| formula | space group | system | theory | computed lowest direct band-gap energy E$_{dir}$ [eV] | experiment |
|---|---|---|---|---|---|
| Cu₂CdGeS₄ (copper cadmium germanium sulfide) | I4̄ | with the lattice vectors of Cu₂ZnGeS₄ | DFT-PBEsol | 0.618 | unstrained Cu2CdGeS4 (Pmn21): band gap = 2.04 eV (powder, external quantum efficiency edge) |
| Ba$_{2}$SrAs$_{2}$ | P$\bar{3}$m1 | - | hybrid DFT (HSE06) | 1.213 | - |
| In4Ga3N7 | R3m | - | GW (G0W0@r2SCAN) | 0.704 | - |
| CdAlGaSe$_{3}$Te | P1 | under biaxial strain of +3% in the (100) plane | SOGGA11-X | 3.985 | - |